Computed values

orthorhombic tridymite (SiO2) (C2221), -4.5% uniaxial strain along [010] by GGA-PBE -> atomic volume 15.5 A^3/atom; vs lab value: unstrained SiO2 (C2221): volume = 15.08 Å³/atom (diffraction)
Cu2In2S3Se (C2), -0.5% biaxial strain in the (001) plane by PBE+D3 -> atomic volume 21.8 A^3/atom
La2Se2HI (Pmm2) by DFT-LDA (remark: doubtful: the gap is so narrow that the bands may be crossed or inverted) -> computed E$_{gap}$ 0.09 eV
cubic CaTiO$_{3}$ (Pm-3m) by GW (G0W0 from LDA) -> computed E$_{gap}$ 3.55 eV; vs lab value: CaTiO3 (Pnma): band gap = 3.4 eV
Co1 Ru2 Si6 (P-3m1) by GGA-PBE -> average DOS within approximately ±0.2 eV of the Fermi level 0.411 states/eV per atom
Br3 Mg2 P1 Sn1 (P4/mmm) by DFT-LDA -> average DOS within approximately ±0.2 eV of the Fermi level 0.147 states/eV per atom
wurtzite InN (P6$_{3}$mc), -0.75% strain applied along the [1-100] axis by GFN1-xTB (tight binding) (remark: without LO-TO splitting) -> highest-frequency Γ mode without LO–TO splitting 433 cm^-1; vs lab value: InN (F-43m): highest zone-centre phonon = 457 cm⁻¹ (film, Raman scattering)
C2 In1 V1 (P3m1), -2% strain applied along the [0001] axis by GGA-PBE (remark: doubtful) -> average DOS within approximately ±0.2 eV of the Fermi level 0.292 states/eV per atom
H2 O2 Zn1, nanosheet by MS2 -> EA 1.35 eV
Bi4SeS (P3m1) by LDA (VWN) -> average DOS within approximately ±0.4 eV of the Fermi level 0.438 states/eV per atom
Na3Li3Sb2 (P3m1), on the lattice of Na3Li3As2 by RPBE -> conduction-band effective mass 0.33 m_0
NaCl-type LuN by SevenNet-l3i5 (machine-learned potential) -> bulk modulus 178 GPa
wurtzite Si$_{0.5}$Ge$_{0.5}$ (P6$_{3}$mc), -1.2% strain applied along the [11-20] axis by GGA-PBEsol -> lowest zone-center optical phonon frequency (negative if imaginary) 69.25 cm^-1
Cl6 Si1 Zn1 (P3) by AM05 -> conduction-band effective mass 1.41 m_0
LuAg2RuO4 (C2/m) by GGA-PBE -> volumetric mass density 8.112 g/cc, average nearest-neighbor distance 2.102 Å, lattice parameter along the a axis 12.89 Å, cell parameter along the b axis 3.300 Å, c 5.412 Å, conventional unit cell angle β 98.72 °
B5 Ga1 P6 (Cm) by GFN1-xTB (tight binding) -> computed minimum direct band gap 0.587 eV
delafossite CuTaN2 (R-3m), +2.4% biaxial strain in the (0001) plane by r²SCAN -> strain-induced change in total energy 17.39 meV per atom, mean in-plane normal stress in the tension-positive convention 9.221 GPa
Au2 Cl1 I5 Rb2 (Cm), (100) in-plane biaxial strain of -1% by HSE06@PBE -> computed minimum direct band gap 1.010 eV
ScIn2P2Bi (P-6m2) by rSCAN -> average DOS within approximately ±0.2 eV of the Fermi level 0.558 states/eV per atom
Bi2SeTe2, sheet, -2% uniaxial strain in its plane, at right angles to a shortest lattice vector by HSE06@PBE -> computed minimum direct band gap 1.710 eV
Nb1 Pt1 Ti2 (Fm-3m) by GGA-PBE -> average DOS within approximately ±0.2 eV of the Fermi level 1.039 states/eV per atom, avg. Fermi velocity v$_{F}$ 2.699 10⁵ m/s, Hill-averaged shear modulus G$_{H}$ 66.16 GPa, VRH Young's modulus 175.8 GPa, C$_{11}$ 279.0 GPa, C$_{12}$ 117.7 GPa
As2 Cs1 F12 Tl1 (P-1), (001) in-plane biaxial strain of -1.2% by GGA-PBE (remark: doubtful) -> direction-averaged hole mass m$_{h}$ (harmonic mean) 7.227 m_0
ordered NbS$_{0.25}$Se$_{1.75}$ (P3m1) by r²SCAN -> computed E$_{gap}$ 0.00 eV
HfWO5 (Pc), +1.5% shear strain between [010] and [100] by GGA-PBE -> computed minimum direct band gap 1.055 eV
PbCaRu2O6 (I-42m), -3% uniaxial strain along [100] by GGA-PBE -> average DOS within approximately ±0.2 eV of the Fermi level 0.532 states/eV per atom, spin polarization near E$_{F}$ -40.08 %, max. atomic spin moment m$_{s}$ 0.934 Bohr magnetons, strain-induced change in total energy 5.174 meV per atom, uniaxial stress (tension positive) -4.577 GPa
Mo1 S4 Ta1 (P-6m2), (0001) in-plane biaxial strain of +3% by r²SCAN -> average DOS within approximately ±0.2 eV of the Fermi level 0.400 states/eV per atom
C5 Nb1 Ta3 Ti1 (R3m) by GGA-PBEsol -> atomic volume 10.8 A^3/atom
Co3 Cu1 (I4/mmm) by GGA-PBE -> formation energy per atom 0.12 eV atom⁻¹
Al1 Bi2 O6 Ru1 (R-3) by MACE-MPA-0 (machine-learned potential) -> lowest zone-center optical phonon frequency (negative if imaginary) 87.32 cm^-1
NbVNi6 (C2/m), -1% uniaxial strain along [001] by MACE-MPA-0 (machine-learned potential) -> atomic volume 12.0 A^3/atom
Ir5 Pt1 W6 (Pmm2), at a pressure of 2.5 GPa by GGA-PBE -> atomic volume 15.0 A^3/atom
Hf1 Si3 V2 (Cmmm) by PET-OMAD-S (machine-learned potential) -> Hill-averaged shear modulus G$_{H}$ 53.45 GPa, VRH Young's modulus 143.4 GPa, Voigt-Reuss-Hill Poisson ratio ν$_{VRH}$ 0.342, longitudinal wave speed c$_{L}$ in a polycrystal 5.578 km/s, polycrystalline transverse sound velocity 2.736 km/s, Debye characteristic temperature from elastic data 378.4 K